{"compound": "rhombohedral BaO6SrZr2", "space_group": "R3m", "method": "BEEF-vdW", "remark": "doubtful", "hole mass (harmonic mean over directions) [m_e]": 1.370}
{"compound": "tetragonal Ni3Pd", "space_group": "I4/mmm", "system": "spins ferromagnetic", "method": "GGA-PBEsol", "formation energy [eV per atom]": 0.04}
{"compound": "cubic Mn3Sn", "space_group": "Fm-3m", "experimental value": "Mn3Sn (hexagonal, AB-stacked breathing kagome, P63/mmc): ordered moment = 3 μB (for Mn, neutron diffraction)", "method": "r²SCAN", "remark": "not the ground state", "density of states within about 0.2 eV of the Fermi level [states/eV per atom]": 0.786, "mean Fermi velocity [10⁵ m/s]": 3.838, "spin polarisation near the Fermi level [%]": -55.45, "largest spin moment on one atom [μB]": 3.949, "energy relative to the P63/mmc structure [meV/atom]": 110.2}
{"compound": "monoclinic C14H10N4S4", "space_group": "C2/m", "method": "r2SCAN+D3(BJ)", "formation energy [eV per atom]": 0.09}
{"compound": "hexagonal Co12PdRu3", "space_group": "P-6m2", "method": "r²SCAN", "net magnetic moment [μB per atom]": 1.40}
{"compound": "monoclinic Bi2IInS4", "space_group": "C2/m", "system": "+1.5% biaxial strain in the (001) plane", "method": "TASK", "calculated smallest direct gap [eV]": 2.146}
{"compound": "tetragonal Co4FeGa5", "space_group": "P4/mmm", "method": "GGA-PBEsol", "remark": "doubtful", "reflectance at 589 nm [%]": 51.12, "refractive index at 589 nm": 2.679, "extinction coefficient at 193 nm": 3.460}
{"compound": "KLi2InF6", "space_group": "R-3", "method": "SevenNet-0 (machine-learned potential)", "formation energy [eV per atom]": -2.75}